Formula, Space group, Method, Result, measured
cubic double perovskite TaScBa₂O₆, -, PBE0, calculated smallest valence-to-conduction band separation at the same k-point 5.45 eV; volumetric mass density 7.13 g cm⁻³; signed distance to the hull of all other phases (positive above) -91 meV per atom, "band gap 4.66 eV (powder, diffuse reflectance)"
MnGe₂O₆, "Pbcn, orthorhombic", HSE, calculated smallest valence-to-conduction band separation at the same k-point 3.38 eV; calculated band-gap energy (incl. SOC) 3.26 eV, -
MgZr4O9, I-4, HSE, calculated smallest valence-to-conduction band separation at the same k-point 5.63 eV, -
Ti₃BaO₇, "C2/m, monoclinic", HSE, calculated smallest valence-to-conduction band separation at the same k-point 3.85 eV; calculated band-gap energy (incl. SOC) 3.81 eV, -
GaCsTe₂, "C2/c, monoclinic", HSE, calculated smallest valence-to-conduction band separation at the same k-point 2.37 eV; calculated band-gap energy (incl. SOC) 1.95 eV, -
OsSbSe, P21/c, HSE, calculated smallest valence-to-conduction band separation at the same k-point 1.94 eV, -
Ba3GaN3, C2/m, HSE, calculated smallest valence-to-conduction band separation at the same k-point 2.24 eV, -
InRbTe₂, "I4/mcm, tetragonal", HSE, calculated smallest valence-to-conduction band separation at the same k-point 2.18 eV; calculated band-gap energy (incl. SOC) 1.63 eV, -
SrMgZn3Se5, P213, HSE, calculated smallest valence-to-conduction band separation at the same k-point 2.70 eV, -
ZrAlCN, P3m1, HSE, calculated smallest valence-to-conduction band separation at the same k-point 2.79 eV; calculated band-gap energy (incl. SOC) 1.51 eV, -
GaInAs₂, "I-42d, tetragonal", r2SCANh, calculated smallest valence-to-conduction band separation at the same k-point 0.94 eV; calculated band-gap energy (incl. SOC) 0.84 eV; volumetric mass density 5.50 g cm⁻³; signed distance to the hull of all other phases (positive above) 10 meV per atom, "Ga0.5In0.5As (alloy, F-43m): band gap 0.81 eV, band gap 0.72 eV (polycrystal, 300 K, direct, n = 5e16 to 2.5e18 cm-3, photoconductivity)"
Sr3TaF11, Cmce, HSE, calculated smallest valence-to-conduction band separation at the same k-point 7.05 eV, -